Task: estimate the r²SCAN result for InAlSb2 in P-4m2 (remark: without LO-TO splitting).
Answer: highest optical phonon frequency at Γ 322 1/cm

Task: estimate the r²SCAN result for trigonal GaIn3N3As in P3m1, #156 (remark: without LO-TO splitting).
Answer: highest optical phonon frequency at Γ 604 1/cm

Q: What does MACE-MPA-0+D3(BJ) (machine-learned potential) give for trigonal Hf2TiS6 in P-3m1, #164 (-1% biaxial strain in the (0001) plane) (remark: without LO-TO splitting)?
A: The highest optical phonon frequency at Γ is 351 1/cm.

Task: estimate the rVV10 result for trigonal Sn2CrMoS8 in P3m1, #156 (remark: not the ground state; doubtful: differences from other cells or methods may come from unequal k-meshes, smearings or other settings; without LO-TO splitting).
Answer: highest optical phonon frequency at Γ 388 1/cm

Task: estimate the PET-OMAD-S (machine-learned potential) result for tetragonal Ti6Zn2AlIn3 in I4mm, #107 (remark: without LO-TO splitting).
Answer: highest optical phonon frequency at Γ 287 1/cm

Q: What does r²SCAN give for hexagonal AlB2 in P6/mmm, #191 (+0.5% uniaxial strain along [0001]) (remark: without LO-TO splitting)?
A: The highest optical phonon frequency at Γ is 1003 1/cm.
Measurements on unstrained AlB2 (hexagonal AlB2-type, P6/mmm) find a highest zone-centre phonon of 980 cm⁻¹ (Raman scattering).

Q: What does PBEsol give for CoPtF6 in R-3 (+1.6% biaxial strain in the (10-10) plane, other dimensions held) (remark: without LO-TO splitting)?
A: The highest optical phonon frequency at Γ is 542 1/cm.

Q: What does r²SCAN give for tetragonal Ca3AlN3 in P4/mmm, #123 (+2% uniaxial strain along [001], other dimensions held) (remark: without LO-TO splitting)?
A: The highest optical phonon frequency at Γ is 966 1/cm.

Task: estimate the PBEsol result for tetragonal BaRu2Sb2 in I4/mmm, #139 (remark: without LO-TO splitting).
Answer: highest optical phonon frequency at Γ 244 1/cm

Task: estimate the r²SCAN result for rhombohedral Ba2Ni2In in R-3m, #166 (remark: without LO-TO splitting).
Answer: highest optical phonon frequency at Γ 210 1/cm

Q: What does HSE06 give for orthorhombic Sr2CdO3 in Imm2, #44 (remark: without LO-TO splitting)?
A: The highest optical phonon frequency at Γ is 490 1/cm.

Q: What does r²SCAN give for Zn3PtSn8 in Pm-3m (remark: without LO-TO splitting)?
A: The highest optical phonon frequency at Γ is 148 1/cm.

Q: What does HSE06 give for tetragonal RbCl2 in I4/mmm, #139 (remark: without LO-TO splitting)?
A: The highest optical phonon frequency at Γ is 454 1/cm.

Task: estimate the HSE06 result for Cu3SbS4 in P-43m (remark: without LO-TO splitting).
Answer: highest optical phonon frequency at Γ 335 1/cm
Experiment gives Cu3SbS4 (I-42m) a highest zone-centre phonon of 344 cm⁻¹ (film, Raman).

Task: estimate the HSE06 result for Sc2AgAl in P4/mmm (on the lattice of Sc2CuAl) (remark: without LO-TO splitting).
Answer: highest optical phonon frequency at Γ 307 1/cm

Q: What does r²SCAN give for tetragonal AgHg2BTe4 in I-4, #82 (remark: without LO-TO splitting)?
A: The highest optical phonon frequency at Γ is 487 1/cm.

Task: estimate the r²SCAN result for tetragonal MgCdSi2As4 in I-4, #82 (-1.2% uniaxial strain along [110]) (remark: without LO-TO splitting).
Answer: highest optical phonon frequency at Γ 392 1/cm

Task: estimate the PBEsol result for orthorhombic RuGa2 in Fddd, #70 (-2% biaxial strain in the (100) plane) (remark: without LO-TO splitting).
Answer: highest optical phonon frequency at Γ 314 1/cm

Q: What does PBEsol give for TiRh2 in Cmmm (-0.5% biaxial strain in the (001) plane) (remark: without LO-TO splitting)?
A: The highest optical phonon frequency at Γ is 286 1/cm.

Task: estimate the GFN1-xTB (tight binding) result for Al3P2As in I-4m2 (+1% biaxial strain in the (001) plane) (remark: without LO-TO splitting).
Answer: highest optical phonon frequency at Γ 398 1/cm

Task: estimate the HSE06 result for rhombohedral LaAlIn2O6 in R-3, #148 (remark: without LO-TO splitting).
Answer: highest optical phonon frequency at Γ 614 1/cm

Q: What does PBEsol give for orthorhombic IrAgCu2Al4 in Cmm2, #35 (remark: without LO-TO splitting)?
A: The highest optical phonon frequency at Γ is 395 1/cm.

Q: What does HSE06 give for cubic Cu3AsSe4 in P-43m, #215 (at 0.5 GPa) (remark: without LO-TO splitting)?
A: The highest optical phonon frequency at Γ is 251 1/cm.

Q: What does r²SCAN give for orthorhombic Al4NP3 in Amm2, #38 (remark: without LO-TO splitting)?
A: The highest optical phonon frequency at Γ is 563 1/cm.